Computed values

Crystal & Space group & System & expt. & Theory & Result \\
\hline
(11-20) CdS surface & R3m, #160 & film thickness 6.2 Å & CdS (P63mc): ionisation energy = 7.26 eV (photoemission) & PBEsol & ionisation energy 6.05 eV \\
(1 0 0) AlPd2 surface & I4/mmm, #139 & film thickness 13.2 Å & - & r2SCAN & vacuum work function 4.31 eV \\
NiCo3Rh8Mo4 & Cm, #8 & - & - & PBEsol & formation energy -0.18 eV/atom \\
AuAsTe4 & C2/m & (010) surface, 8.4 Å film & - & r2SCAN & vacuum work function 4.42 eV \\
KNbO3 & Pm-3m & - & KNbO3 (P4mm): volume = 12.98 Å³/atom (diffraction) & SevenNet-l3i5+D3(BJ) (machine-learned potential) & average volume per atom 13.1 A^3/atom \\
P & Amm2, #38 & neutral point defect V_P (site 4 of 4), supercell of 24 atoms & - & rVV10 & total spin magnetic moment of the cell 1 μ_B; largest atomic spin magnetic moment 0.263 μ_B \\
CdMgSeTe & Cc, #9 & neutral point defect V_Se, 32-atom supercell, elemental reference states & - & r2SCAN & formation enthalpy 3.60 eV \\
Hf4Co7Ge6 & Im-3m & V substituting for Co (6-fold site), 1 in 14 & - & r2SCAN & a-axis lattice constant 7.804 Å; average nearest-neighbor distance at the 6-coordinate dopant site 2.521 Å; change in cell volume per atom 0.945 % \\